| compound | symmetry | system | experiment | theory | remark | result |
|---|---|---|---|---|---|---|
| sodium nitrite | C2 | - | - | HSE06 hybrid DFT | doubtful: it relaxed to a cell whose proportions differ from the given one's by over 8% | lowest optical phonon at the zone centre (negative if imaginary) 65.69 cm⁻¹ |
| HgPb3S4 | P-43m | - | - | DFT-LDA | - | highest zone-centre vibration of the computed cell 270.7 cm⁻¹ |
| Cu2SnBr6 | R-3 | at 4 GPa | - | r2SCAN+D3(BJ)-ATM | - | volume 23.8 Å³ per atom |
| SrTlClBr2 | P21/m | - | - | PET-OMAD-S (machine-learned potential) | - | shear modulus (Hill average) 6.38 GPa; Young's modulus (Hill average) 17.10 GPa; highest zone-centre vibration of the computed cell 184.1 cm⁻¹; Poisson's ratio (Hill average) 0.340; longitudinal speed of sound in a polycrystal 2.331 km/s; transverse speed of sound in a polycrystal 1.149 km/s |
| RbAu3S2 | P-3m1 | - | - | r2SCAN meta-GGA | - | hole mass (harmonic mean over directions) 0.496 m_e |
| HfZrTi2S8 | P3m1 | -3% uniaxial strain along [11-20] | - | rVV10 | - | energy relative to the unstrained cell 8.067 meV/atom; uniaxial stress, positive in tension -4.152 GPa |
| C15 NbCr2 | Fd-3m | -2.4% uniaxial strain along [110] | - | PET-OMat-S (machine-learned potential) | without LO-TO splitting | highest zone-center phonon 396 cm⁻¹ |
| HfZr2 | P6/mmm | -0.5% (0001) biaxial strain | - | AM05 | - | lowest optical phonon at the zone centre (negative if imaginary) 88.81 cm⁻¹ |
| Cd5Cu | P-3m1 | - | - | DFT (PBEsol) | without LO-TO splitting | highest zone-center phonon 189 cm⁻¹ |
| BaMg2Sb2 | I4/mmm | - | BaMg2Sb2 (P-3m1): volume = 31.92 Å³/atom (diffraction) | r2SCAN meta-GGA | - | volume 31.0 Å³ per atom |
| K2TiH6 | P-62m | - | - | DD-r2SCANH | - | theoretical smallest direct gap 5.302 eV |
| RbMgSbI6 | P312 | - | - | DFT (PBEsol) | - | theoretical smallest direct gap 2.540 eV |